First-principles data

tetragonal Pd1 Pt5 Ta4 [P4/mmm], +4.5% uniaxial deformation along [100]; EAM (force field); atomic volume 16 Å³/atom
trigonal Co1 Cu1 H6 K2 [P3̄m1]; DFT (PBEsol); atomic volume 12 Å³/atom
Hg7S2Te5 [R3m], at 0.5 GPa; BEEF-vdW; atomic volume 35 Å³/atom
scheelite-type RbReO₄, (100) plane strained biaxially by +1%; DFT (PBEsol); atomic volume 19 Å³/atom
tetragonal Bi1 O1 P1 S2 [P4/nmm]; SevenNet-0+D3(BJ) (machine-learned potential); atomic volume 19 Å³/atom
Ti5Al4 [I4/mmm]; DFT (PBEsol); atomic volume 16 Å³/atom
trigonal As1 Ge2 P1 Rb2 [P3m1]; SOGGA11; atomic volume 29 Å³/atom
monoclinic Hf1 K2 Li2 Te4 [C2/m]; DFT (r2SCAN); atomic volume 30 Å³/atom
wurtzite ZnPo; SG4; atomic volume 31 Å³/atom; vs lab value: ZnPo (F-43m): volume = 31.39 Å³/atom (diffraction)
rhombohedral ordered Si₀.₂₅Ge₀.₇₅ [R3m]; DFT (r2SCAN); atomic volume 22 Å³/atom
monoclinic Ge4 S1 Se2 Sn1 Te2 [C2/m]; DFT (PBEsol); atomic volume 24 Å³/atom
orthorhombic Ge2 Ni1 Si2 Ta3 [Pmm2]; MACE-MPA-0 (machine-learned potential) (remark: doubtful: it relaxed to a cell whose proportions differ from the given one's by over 8%); atomic volume 15 Å³/atom
Sc3IrZn2 [I4/mmm], +1% biaxial strain in the (001) plane; DFT (PBEsol); atomic volume 17 Å³/atom
diamond cubic Si [Fd3̄m]; DFT (PBEsol); atomic volume 20 Å³/atom; vs lab value: volume = 20.02 Å³/atom (298 K, diffraction)
orthorhombic P2 S3 [Pnma]; r2SCAN+D3(BJ); atomic volume 20 Å³/atom
monoclinic B3 Ga1 N1 P3 [Pm]; DFT (r2SCAN); atomic volume 12 Å³/atom
Rb3NbSeTe3 [R3m]; PET-OMat-S (machine-learned potential); atomic volume 44 Å³/atom
Cd2Hg4Se3Te3 [P3m1]; MS-B86bl; atomic volume 33 Å³/atom
orthorhombic Cd3 Pb2 Se1 Te4 [Immm]; DFT (r2SCAN); atomic volume 30 Å³/atom
orthorhombic Al1 B1 In2 P4 [Amm2]; PET-MAD-S 1.6 (machine-learned potential); atomic volume 20 Å³/atom
rhombohedral Ag4 Se8 Sn3 [R3̄m], (112̄0) plane strained biaxially by -1.6%; DFT (r2SCAN); atomic volume 25 Å³/atom
tetragonal Nb8 Tl1 [I4/mmm]; DFT (PBEsol); atomic volume 18 Å³/atom
CdO [Fm-3m]; DFT (PBEsol); atomic volume 13 Å³/atom; vs lab value: volume = 12.94 Å³/atom (diffraction)
orthorhombic Hg1 Se2 Te2 Zn3 [Pmm2]; optB88-vdW; atomic volume 29 Å³/atom